crystal & space group & case & measured & theory & remark & result \\
\hline
tetragonal CoNiAu$_2$Cu$_2$In$_2$ & P$\bar{4}$m2, No. 115 & SL with (m, n) = (1, 1) & - & hybrid DFT (HSE06) & not the ground state & magnetic moment per atom 0.25 μB per atom \\
cubic perovskite SrNbO$_3$ & - & - & - & DFT (LDA) & doubtful: it includes the strain energy of another functional's geometry & enthalpy of formation -3.24 eV atom⁻¹ \\
trigonal Ir$_2$TeSeF$_2$ & P3m1, No. 156 & SL with (m, n) = (1, 1) & - & rev-vdW-DF2 & - & volume per atom 17.7 Å3/atom \\
NbCoSi & F-43m & - & - & evGW@r2SCAN & - & calculated band gap 0.77 eV \\
hexagonal lutetium sesquioxide & - & - & Lu2O3 (cubic, Ia-3): band gap 5.8 eV & hybrid DFT (HSE06) & - & calculated band gap 5.47 eV \\
cubic ceric oxide & - & - & volume 13.19 Å³/atom (295 K, diffraction) & PET-OMat-S (machine-learned potential) & - & volume per atom 13.6 Å3/atom \\
orthorhombic Ga$_4$Se$_4$TeS & Imm2, No. 44 & SL with (m, n) = (1, 1) & - & SevenNet-0 (machine-learned potential) & - & volume per atom 29.6 Å3/atom \\
monoclinic U$_2$BiSbTe$_2$ & P2$_1$/m, No. 11 & SL with (m, n) = (2, 2) & - & DFT-PBEsol & - & average distance from Sb to its 8 nearest neighbors 3.138 Å; average distance from Bi to its 8 nearest neighbors 3.183 Å \\
tetragonal LaNiSnN & P4/nmm, No. 129 & - & - & r2SCAN-L & - & DOS near E$_F$ (about ±0.4 eV) 0.416 states/eV per atom \\
tetragonal HgCu$_2$SbSe$_4$ & I$\bar{4}$2m, No. 121 & - & - & hybrid DFT (HSE06) & doubtful: the average over energy may be far from the value at the Fermi level itself, and can even change the other way & DOS near E$_F$ (about ±0.4 eV) 0.275 states/eV per atom \\
HfTiS4 & P-3m1 & 4 + 4 superlattice & - & r2SCAN+D3(BJ) & doubtful & orientationally averaged effective hole mass (harmonic average) 2.552 mₑ \\
TaMoRu2Si2 & Pmm2 & (1,1) superlattice & - & PBEsol+DMFT & - & max. long-lived d moment (PM state) 0.055 Bohr magnetons; largest unscreened (instantaneous) d-shell local moment 1.779 Bohr magnetons; ratio of the quasiparticle effective mass to the band mass 1.082 \\
orthorhombic Hf$_2$Zr$_2$C$_3$S & Cmmm, No. 65 & SL with (m, n) = (1, 1) & - & hybrid DFT (HSE06) & doubtful: it includes the strain energy of another functional's geometry & enthalpy of formation -1.17 eV atom⁻¹ \\
tetragonal Y$_2$RuZnB & P4/mmm, No. 123 & - & - & MACE-MPA-0 (machine-learned potential) & - & modulus of rigidity (Hill average) 30.10 GPa; Young's modulus (Voigt–Reuss–Hill average) 79.96 GPa; elastic stiffness coefficient c$_{11}$ 137.8 GPa; elastic stiffness coefficient c$_{12}$ 35.19 GPa; elastic stiffness coefficient c$_{13}$ 32.09 GPa; elastic stiffness coefficient c$_{33}$ 242.9 GPa \\
orthorhombic CoNiFe$_2$ & Imm2, No. 44 & - & - & PET-OMat-S (machine-learned potential) & - & enthalpy of formation 0.05 eV atom⁻¹ \\
CrTi2HfC2N2 & Cm & 2 + 2 superlattice & - & DFT (r2SCAN) & - & magnetic moment per atom 0.28 μB per atom \\
monoclinic KRbEu$_2$O$_4$ & P2/m, No. 10 & SL with (m, n) = (1, 1) & - & hybrid DFT (HSE06) & - & maximum site-projected spin moment 5.927 Bohr magnetons \\
orthorhombic Ge$_2$AsP & Amm2, No. 38 & SL with (m, n) = (1, 1) & - & SOGGA & - & volume per atom 18.3 Å3/atom \\
hexagonal TaNbB$_4$ & P6/mmm, No. 191 & SL with (m, n) = (2, 2) & - & BEEF-vdW & - & volume per atom 9.3 Å3/atom \\
monoclinic Nb$_2$W$_2$C$_3$ & C2/m, No. 12 & - & - & OFR2 & - & DOS near E$_F$ (about ±0.4 eV) 0.387 states/eV per atom \\
orthorhombic Ta$_2$NiRh & Pmm2, No. 25 & SL with (m, n) = (3, 3) & - & DFT-PBEsol & - & volume per atom 14.7 Å3/atom \\
orthorhombic TaWAs$_2$ & Pmc2$_1$, No. 26 & SL with (m, n) = (1, 1) & - & PET-OMat-S (machine-learned potential) & - & Debye temperature from elastic constants 311.4 K \\
Hf2TiN & Cmmm & - & - & HISS & - & volume per atom 16.3 Å3/atom \\
cubic TiNbCo$_4$ & F$\bar{4}$3m, No. 216 & SL with (m, n) = (1, 1) & - & SevenNet-0 (machine-learned potential) & - & Debye temperature from elastic constants 370.7 K \\
orthorhombic Ir$_2$Rh$_4$Al$_3$Ga$_3$ & Pmmm, No. 47 & SL with (m, n) = (1, 1) & - & PET-OMat-S (machine-learned potential) & - & volume per atom 13.8 Å3/atom \\
monoclinic TaMoV$_2$C$_2$ & Pm, No. 6 & - & - & DFT-PBEsol & - & enthalpy of formation -0.49 eV atom⁻¹ \\
orthorhombic ZnGaPO & Pmc2$_1$, No. 26 & - & - & MACE-MPA-0 (machine-learned potential) & - & B$_0$ 96 GPa \\
cubic Y$_2$CdAg & Fm$\bar{3}$m, No. 225 & - & - & DFT-PBEsol & - & volume per atom 24.1 Å3/atom \\
tetragonal ZnGa$_2$Se$_2$S$_2$ & P$\bar{4}$2m, No. 111 & SL with (m, n) = (2, 2) & - & hybrid DFT (HSE06) & - & theoretical density 4.495 g/cm^3; avg. NN distance r$_{NN}$ 2.362 Å; a-axis length 5.337 Å; lattice parameter c 11.07 Å; average distance from Se to its 3 nearest neighbors 2.426 Å; average distance from S to its 3 nearest neighbors 2.329 Å \\
tetragonal Hf$_2$Sn & I4/mcm, No. 140 & - & - & PET-MAD-S 1.6 (machine-learned potential) & - & enthalpy of formation -0.32 eV atom⁻¹ \\
orthorhombic AgIn$_3$SbAsSe$_2$ & Pmm2, No. 25 & SL with (m, n) = (3, 3) & - & SOGGA & - & volume per atom 29.0 Å3/atom \\
tetragonal WNi$_3$ & P4/mmm, No. 123 & - & - & LDA (VWN) & - & DOS near E$_F$ (about ±0.4 eV) 1.486 states/eV per atom \\